Simulation summary

## Ti2Sn (space group P6_3/mmc), (11-20) facet, 7.0 Å film
DFT-PBEsol results
specific surface energy: 1.6 J m⁻²

## LaH2F (space group P6/mmm)
DFT-PBEsol results
computed band gap: 2.3 eV

## BaHfAl4 (space group F-43m), Ta substituting for Hf (Ta(Hf)), 1 in 4
WC results
DOS within ~0.4 eV of EF: 0.593 states/eV per atom

## thortveitite-type indium germanate (space group C2/m), (110) facet, 10.6 Å film
DFT-PBE results
computed Eg^dir: 1.684 eV
experiment: bulk In2Ge2O7 (C2/m): band gap 4.43 eV

## HfMoN2 (space group P-6m2), W substituting for Mo, 1 in 9
DFT-PBEsol results
substitution energy E_sub: 0.2 eV

## RbLaF4 (space group R-3m)
PET-MAD-S 1.6+D3(BJ) (machine-learned potential) results
volume per atom: 19 Å^3/atom
experiment: RbLaF4 (Pnma): volume 16.84 Å³/atom (295 K, diffraction)

## SnSiGe2 (space group P3m1), (11-20) facet, 8.2 Å film, hydrogen-capped
DFT-PBE results
electron affinity χ: 3.5 eV

## RbBiF4 (space group R-3m)
DFT-PBEsol results
volume per atom: 18 Å^3/atom